{"compound": "BiSbO₄", "space_group": "I4₁/a", "method": "AM05", "calculated band-gap energy [eV]": 2.2}
{"compound": "TiGeO₄", "space_group": "P4̄2₁m", "method": "PBE0", "calculated band-gap energy [eV]": 4.0}
{"compound": "Li₂BiSbO₆", "space_group": "R3", "system": "(0001)-plane biaxial strain: +1.6%", "method": "PBEsol", "calculated band-gap energy [eV]": 1.5}
{"compound": "Hf₃CrN₄", "space_group": "C2/m", "method": "PBE", "calculated band-gap energy [eV]": 0.0}
{"compound": "AlPO₄", "space_group": "I4̄", "system": "(001)-plane biaxial strain: -2.25%", "method": "HSE06@PBE", "calculated band-gap energy [eV]": 7.8, "expt.": "unstrained AlPO4 (phase not stated): optical gap 8.1 eV"}
{"compound": "LaAsS3", "space_group": "P21/m", "method": "PBEsol0", "calculated band-gap energy [eV]": 2.9}
{"compound": "h-BN", "space_group": "P6₃/mmc", "system": "-1% strain applied along the [11̄00] axis", "method": "HSE06@PBE", "remark": "doubtful: the cell may not be fully relaxed", "calculated band-gap energy [eV]": 4.8, "expt.": "unstrained BN (hexagonal, P63/mmc): band gap 6.0 eV"}
{"compound": "CuIn₂SnO₆", "space_group": "P6̄m2", "system": "external pressure of 5 GPa", "method": "r2SCAN+rVV10", "calculated band-gap energy [eV]": 0.0}
{"compound": "YLuO3", "space_group": "P3m1", "system": "+0.8% uniaxial strain along [0001]", "method": "HSE06@PBE", "calculated band-gap energy [eV]": 6.2}
{"compound": "TiZrCrN₃", "space_group": "P3m1", "method": "PBE", "calculated band-gap energy [eV]": 0.0}
{"compound": "spinel CdIn₂O₄", "method": "HSE06@PBE", "calculated band-gap energy [eV]": 2.3}
{"compound": "Mn₆RuPtC₂", "space_group": "P4/mmm", "system": "at the lattice parameters of Mn₆RuPtN₂", "method": "PBEsol", "remark": "doubtful", "calculated band-gap energy [eV]": 0.0}
{"compound": "CdI₂", "system": "2D sheet", "method": "HSE06@PBE", "calculated band-gap energy [eV]": 3.4}
{"compound": "cubic perovskite AgMgF3", "space_group": "Pm-3m", "method": "PBEsol", "calculated band-gap energy [eV]": 1.9}
{"compound": "Hf3ZrO8", "space_group": "P-42m", "method": "PBE0@PBE", "calculated band-gap energy [eV]": 7.1}
{"compound": "WSSe", "space_group": "P3m1", "system": "(0001)-plane biaxial strain: +1.6%", "method": "HSE06@PBE", "calculated band-gap energy [eV]": 1.0, "expt.": "WSSe (P3m1): optical gap 1.9 eV (film, 1 layer, 0 K, photoluminescence)"}